Ag3In2BiO6 (space group C2/m, no. 12), (010) facet, 15.3 Å thick film by DFT (PBEsol) -> surface energy 0.83 J/m²
B4N3P (space group Cm) by DFT (PBEsol) -> calculated smallest direct gap 0.838 eV
HfSiTe, I substituting for Te in a sheet, under +0.5% of biaxial strain in its plane, 1 in 8 by DFT (PBEsol) (remark: doubtful) -> substitution energy -0.04 eV
Cu4BiSb3S8 (space group Pm, no. 6) by HSEsol (remark: doubtful: it includes the strain energy of another functional's geometry) -> energy of mixing from CuBiS2 and CuSbS2 in the Pnma structure 1.420 meV/atom
K5Cl3Br2 (space group R-3m), (11-20) surface, 6.8 Å film by DFT (PBEsol) -> ionization potential 5.52 eV
B2 ScRu (space group Pm-3m), (110) surface, 13.6 Å film by DFT (PBE) -> work function 4.12 eV
TiMo2Si6 (space group C222, no. 21), neutral boron interstitial defect, pure-element reservoirs, 36-atom supercell by DFT (PBE) -> formation energy 1.63 eV
tetragonal stannous oxide, nanosheet, layer count 4 by rev-vdW-DF2 -> calculated band gap 0.51 eV [experiment: SnO (P4/nmm): optical gap 4.2 eV (nanostructure, 1 layer, electron energy-loss onset)]
beta-silicon nitride (space group P63/m, no. 176), (0001) facet, 4.4 Å thick film by DFT (PBEsol) -> ionization potential 5.88 eV
TiTaC (space group Imma, no. 74) by DFT (PBEsol) -> formation energy -0.63 eV per atom
ordered Cd0.5Hg0.5Te (space group P3m1, no. 156), (11-20) facet, 9.2 Å thick film by DFT (PBEsol) -> electron affinity 4.02 eV
PtPdCu2 (space group C2/m, no. 12) by DFT (PBE) (remark: without LO-TO splitting) -> highest zone-center phonon frequency 233 cm⁻¹